HSE06 hybrid DFT run on orthorhombic silver gallium disulfide finished: calculated least direct gap = 2.42 eV; vs experiment: AgGaS2 (Pna21): band gap = 2.7 eV (nanostructure, 295 K, optical absorption)
RPBE run on MnFeSi (space group P3m1), (0001) surface finished: adsorption energy of O by RPBE = -0.18 eV
r²SCAN+rVV10 run on (131)-oriented thorium monosilicide surface (space group Cmcm) finished: work function = 3.04 eV
r2SCAN meta-GGA run on (0001)-oriented hcp zirconium surface finished: surface energy = 1.76 J/m2; vs experiment: Zr (α (hcp), P63/mmc): mean surface energy = 1.9 J/m²
r²SCANh run on Sr₃Ge₂Sb₄ (space group Pc) finished: energy of formation = -0.79 eV/atom
r2SCAN meta-GGA run on CrDy₂O₆ (space group C2/c) finished: energy of formation = -3.04 eV/atom
GGA-PBEsol run on (101̄5)-oriented BiHf₂ surface (space group P6₃/mmc) finished: surface energy = 1.30 J/m2
r2SCAN meta-GGA run on ScCoNi (space group Imma) finished: density = 6.66 g/cm³, energy above competing phases = 35 meV/atom, cohesive energy = 4.82 eV/atom, states at Fermi level = 0.72 per eV per atom
a fit to the RPA's screening (on r²SCAN's bands) run on WBaS₄ (space group P2₁/c) finished: inverse range of the screening = 1.22 Å⁻¹
r2SCAN meta-GGA run on Pt₄SmB (space group P6/mmm) finished: bulk modulus = 201 GPa
r2SCAN meta-GGA run on TiSiSb (space group P4/nmm) finished: shear modulus = 98 GPa, Young's modulus = 229 GPa
r²SCAN+rVV10 run on Bi3Mg2Br4 (space group P3) finished: density = 5.80 g/cm³, cohesive energy = 3.01 eV/atom